With PBE, we obtain for Ti3CN2(10-10) [P-3m1] (10.4 Å film) (remark: doubtful: it includes the strain energy of another functional's geometry) a surface energy γ of 3.1 J m-2.

Calculations on SnGeSiN4 [P21/m] with SevenNet-l3i5 (machine-learned potential) (remark: without LO-TO splitting) yield a highest-frequency Γ mode without LO–TO splitting of 925 cm⁻¹.

Calculations on the (010) surface of PdNiSi2 [P21/m] (10.2 Å film) with PBE (remark: doubtful: it includes the strain energy of another functional's geometry) yield a surface energy γ of 1.6 J m-2.

Calculations on In4AlGaPAs5 [Cm] with PBE yield an energy relative to the composition-weighted average of In4Ga2PAs5 and In4Al2PAs5 in their Cm forms of 0.356 meV atom⁻¹.

With HSE06@PBE, we obtain for GeS(11-20) [R3m] (7.5 Å film) a conduction band minimum below the vacuum level of 3.8 eV. Experiment gives GeS (Pnma) an electron affinity of 4.11 eV (photoemission ionisation energy minus band gap).

With rev-vdW-DF2, we obtain for alpha-GeSe a theoretical minimum vertical band gap of 0.878 eV. In experiments on GeSe (Pnma), the smallest direct gap is 1.15 eV (single crystal, room-temperature absorption).

Calculations on Ti2TaNiPd2Ge3 [Amm2] with PBEsol yield a V/N of 15 A^3/atom.

With r2SCAN, we obtain for Ge2Sn [P-3m1] an electronic density of states near the Fermi level (within about 0.2 eV) of 0.064 states/eV per atom.

With PBE, we obtain for a neutral missing selenium atom (v_Se) in a sheet of TiSe2 (36-atom cell, Ti-rich) (remark: doubtful) a formation energy E_f of -0.2 eV.

Calculations on a 2D sheet of SnGeSSe3 [Cm] (2 layers) with PBE+D3(BJ) yield a harmonic average of the effective mass of holes over crystal directions of 0.323 mₑ.

With r2SCAN, we obtain for copper incorporated on the magnesium sublattice (Cu_Mg) in a sheet of MgI2 (1 in 12) a net magnetic moment of the simulation cell (spin only) of 1 Bohr magnetons and a maximum spin magnetic moment on a single atom of 0.384 Bohr magnetons.

With PET-OMat-S (machine-learned potential), we obtain for the (110) surface of Mo [Im-3m] (8.9 Å film) a surface energy γ of 2.8 J m-2. As measured, Mo (bcc, Im-3m) has a mean surface energy of 2.2 J/m².

Calculations on a 2D sheet of HfTiS2Se2 [P2/m] (2 layers) with rVV10 yield an energy of cleavage of 0.4 J m-2.

Calculations on ordered Hf0.5Zr0.5(11-20) [P-6m2] (4.8 Å film) with PBEsol yield an average nearest-neighbor distance of 2.944 Å, a film thickness t from the outermost nuclear positions of 3.014 Å and a min. internuclear distance of 2.911 Å.

With SevenNet-l3i5 (machine-learned potential), we obtain for ordered Si0.3125Ge0.6875 [Pm] an E_form of 0.0 eV per atom.

With PBE, we obtain for ordered W0.75Mo0.25(010) [P21/m] (8.9 Å film) a theoretical band gap of 0.0 eV.